Calculated properties

Formula	Space group	measured	Method	Atomic volume [Å³/atom]
TiIrGe	Pnma, No. 62	-	r2SCAN	15.2
KVO₃	Pbcm, No. 57	volume 15.87 Å³/atom (diffraction)	r2SCAN+rVV10	15.2
ThZrF₈	P-4, No. 81	-	r2SCAN	12.5
ZnPd(CN)₄	I-4m2, No. 119	-	r2SCAN	18.4
KNaBaH₄	I4mm, No. 107	-	rev-vdW-DF2	17.9
TiAuAl	F-43m	-	PBEsol	18.4
Pd₂HgH₂	I4/mmm, No. 139	-	r2SCAN	11.3
LuMn₃B₂	P6/mmm, No. 191	-	r2SCAN	11.9
YBe₂Ge₂	I4/mmm, No. 139	-	r2SCAN	15.7
K₂Zn(CO₃)₂	C2/m, No. 12	-	r2SCAN	12.0
LuAu₃	Pmmn, No. 59	-	r2SCAN	19.0
Mg₃AsN	Cmcm, No. 63	-	r2SCAN+rVV10	15.4
Li4La3Cu	P4/mmm	-	r2SCAN	24.4
TaPd	P4/nmm, No. 129	-	r2SCAN	16.4
CaPdIn	Pnma, No. 62	-	r2SCAN	22.6
CaIrSn₂	Cmcm, No. 63	-	r2SCAN	22.2
SrCaN	R3m, No. 160	-	rev-vdW-DF2	25.9
Cu₃P	P6₃/mmc, No. 194	Cu3P (P63cm): volume 12.61 Å³/atom (diffraction)	r2SCAN+rVV10	12.3
ZrOsP	P-62m	-	PBEsol	15.1
GaBF₄	Pbcn, No. 60	-	r2SCAN+rVV10	13.7
Na₂AuSb	R3m, No. 160	Na2AuSb (Cmcm): volume 25.62 Å³/atom (diffraction)	r2SCAN+rVV10	23.8
low-temperature covellite (CuS)	-	volume 16.71 Å³/atom (8 K, diffraction)	PBE	17.2
LaRuN₂	P4/mmm, No. 123	-	r2SCAN	14.1
LaIrP	I4₁md, No. 109	-	r2SCAN	20.6
NaHf₂N₃	Cmcm, No. 63	-	HSE06	14.5
Na4SnSb3	Amm2	-	r2SCAN+rVV10	25.8
LiNbCo2	I4/mmm	-	r2SCAN	12.7
LiInS₂	Cmmm, No. 65	LiInS2 (Pna21): volume 22.43 Å³/atom (diffraction)	PBEsol	23.6
YCuIn	P-62m, No. 189	-	r2SCAN	20.9
Na2HfF6	P21/c	-	r2SCAN	13.2
LiMn₂FeO₆	R3, No. 146	-	r2SCAN+U	9.2
BaGaH₅	P2₁2₁2, No. 18	-	r2SCAN	12.7